Computed values

thortveitite-type Lu2Si2O7 by optB88-vdW → V/N 12.7 Å^3/atom; vs experiment: volume = 12.51 Å³/atom (293 K, diffraction)
tetragonal TaNb4VN6 (space group P4/mmm), at 10 gigapascals by MACE-MPA-0 (machine-learned potential) → V/N 10.4 Å^3/atom